## ordered CaHf₀.₅Zr₀.₅O₃ (Fm-3m)
DFT (PBEsol) results
atomic volume: 13.7 Å³ per atom

## LaYIn₂O₆ (P4/mmm)
HSEsol results
calculated electronic band gap: 2.97 eV

## L11 PtCu (R-3m), -1% uniaxial strain along [0001]
WC results
calculated electronic band gap: 0.00 eV

## MgHg2CoO4 (Cm)
DFT (PBEsol) results
magnetic moment: 0.00 Bohr magnetons per atom

## ordered In₀.₃₇₅Ga₀.₆₂₅Se₀.₇₅S₀.₂₅ (P3m1), +2% biaxial strain in the (0001) plane, other dimensions held
rev-vdW-DF2 results
remark: doubtful: the gap is so narrow that the bands may be inverted
electron effective mass m*: 0.08 mₑ

## cubic SrF₂, +2% biaxial strain in the (110) plane
rSCAN results
atomic volume: 16.4 Å³ per atom
experimental value: unstrained SrF2 (Fm-3m): volume 15.54 Å³/atom (diffraction)

## ordered Ba₀.₅Sr₀.₅ZrO₃ (P4/mmm)
RPBE+U results
calculated electronic band gap: 3.34 eV

## Nb (Im-3m), +2% biaxial strain in the (001) plane, other dimensions held
DFT (PBEsol) results
remark: doubtful
strain energy per atom: 15.31 meV/atom

## CoCu₂ (Fm-3m)
DFT-LDA results
formation energy from the elements: 0.88 eV per atom

## KLaZrTiO₆ (P2/m), at 3 GPa
DFT (PBE) results
a: 5.578 Å
b-axis length: 4.049 Å
unit-cell parameter c: 5.769 Å
ρ: 5.265 g/cm3
average distance from each atom to its closest neighbor: 2.121 Å
shortest Zr nearest-neighbour distance: 2.024 Å

## NbMoPt₆ (P-6m2), -2% uniaxial strain along [0001]
r2SCAN meta-GGA results
atomic volume: 15.4 Å³ per atom

## TiNbH₄ (R-3m)
r2SCAN meta-GGA results
remark: doubtful: it includes the strain energy of another functional's geometry
formation energy from the elements: -0.41 eV per atom

## FeOCl (P2/c)
SCAN results
remark: doubtful
hole eff. mass (directional harmonic avg.): 1.629 mₑ

## BaCo2CN (Fmmm), +3% biaxial strain in the (001) plane
r2SCAN meta-GGA results
mean density of states in a window of roughly ±0.2 eV centred on EF: 0.537 states/eV per atom

## Co3Ni3P2As4 (Cm), +1.6% biaxial strain in the (010) plane
DFT (PBEsol) results
calculated electronic band gap: 0.00 eV

## Rb₄HCl₃ (Imma)
HSE06 hybrid DFT results
remark: doubtful: it includes the strain energy of another functional's geometry
energy per atom referenced to the P4/mmm atomic arrangement: -1.674 meV/atom